Simulation summary

According to MACE-MPA-0 (machine-learned potential), Ga3AlAs4 (Cm) (+1% biaxial strain in the (001) plane, other dimensions held) has a lowest optical phonon at the zone centre (negative if imaginary) of 60.81 cm⁻¹.
At the PBE level, CuPt-ordered InGaP2 (R3m) (-0.75% biaxial strain in the (0001) plane) (remark: without LO-TO splitting) shows a highest zone-center phonon frequency of 341 cm-1. Measurements on unstrained InGaP2 (alloy, F-43m) find a highest zone-centre phonon of 372 cm⁻¹ (infrared transmission).
According to r²SCAN, Pb2SbNbO6 (Amm2) (+1.2% biaxial strain in the (001) plane) has a hole mass (harmonic mean over directions) of 0.465 m_e.
At the PBEsol level, pyrite-type copper disulphide (-3% uniaxial strain along [111]) shows a density of states within about 0.4 eV of the Fermi level of 0.502 states/eV per atom, an energy relative to the unstrained cell of 5.665 meV/atom and a uniaxial stress, positive in tension of -3.760 GPa.
At the HSE06 level, LaSc2N3 (P-3m1) (remark: doubtful: the step to a band edge, which was taken from another method's bands, may not hold here) shows a calculated band gap of 0.5 eV.
According to r²SCAN, CsBiF4 (R-3m) (at 6 GPa) has a hole mass (harmonic mean over directions) of 1.697 m_e.
At the MACE-MPA-0 (machine-learned potential) level, YAu2Tl (Fm-3m) (remark: without LO-TO splitting) shows a highest zone-center phonon frequency of 110 cm-1.
According to r²SCAN, TiZr5N6 (P-6m2) has a calculated band gap of 0.0 eV.
According to r²SCAN, Ta3Zr2NbN3 (Cm) (+0.5% biaxial strain in the (001) plane) has a density of states within about 0.2 eV of the Fermi level of 0.309 states/eV per atom, an energy relative to the unstrained cell of 0.981 meV/atom and a mean in-plane stress, positive in tension of 2.207 GPa.
According to PBEsol, In5AlP4As2 (Cm) has a volume of 25 Å³/atom.
At the PW91 level, MgRh2Al (Fm-3m) shows a lowest optical phonon at the zone centre (negative if imaginary) of 187.7 cm⁻¹.
At the LDA level, K2Ca2AsP (P4mm) shows an elastic Debye temperature of 234.7 K.
At the LDA level, orthorhombic BiNiO3 (Pnma) (+3% biaxial strain in the (001) plane, other dimensions held) shows a density of states within about 0.4 eV of the Fermi level of 0.516 states/eV per atom and a mean in-plane stress, positive in tension of 11.24 GPa.
At the Stillinger-Weber (force field) level, Cd4SSeTe2 (R3m) shows a lowest optical phonon at the zone centre (negative if imaginary) of 41.75 cm⁻¹.
According to r²SCAN+rVV10, B2 PdCu has a Poisson's ratio (Hill average) of 0.365.
According to LDA, Al3GaO6 (R3) has a calculated smallest direct gap of 4.867 eV. When Al3GaO6 (alloy, R-3c) is measured, the band gap is 7.88 eV (film, XPS energy-loss onset).
According to PBE, BaMnSb2 (I4/mmm) (+5.4% shear strain between [110] and [001]) (remark: not the ground state) has a calculated band gap of 0.0 eV.
According to r²SCAN, MoRuN2 (P3m1) has a volume of 10 Å³/atom.
According to PBE, B2 TaRu (Pm-3m) has a density of 14.65 g/cm³, a mean distance to the nearest neighbour of 2.748 Å, a lattice constant a of 3.174 Å and a mean distance from the Ta site to its 8 nearest neighbours of 2.748 Å. When it is measured, a = 3.187 Å (diffraction). When TaRu (L1_0, P4/mmm) is measured, the density is 14.83 g/cm³.
According to PBE, HfSiC2 (P6_3mc) has a lowest optical phonon at the zone centre (negative if imaginary) of 18.68 cm⁻¹.
At the PBE+D3(BJ) level, Ga2S2Te (I4/mmm) shows a calculated band gap of 0.0 eV.
At the rSCAN level, MoRu2Ir2Al4 (P3m1) shows a calculated band gap of 0.0 eV.
At the PET-OMAD-S (machine-learned potential) level, HfZrSiGe (Pmm2) shows a lowest optical phonon at the zone centre (negative if imaginary) of -59.46 cm⁻¹.
According to PBEsol, Co3SeSn2Te (R3m) (-3% biaxial strain in the (10-10) plane) has a volume of 16 Å³/atom.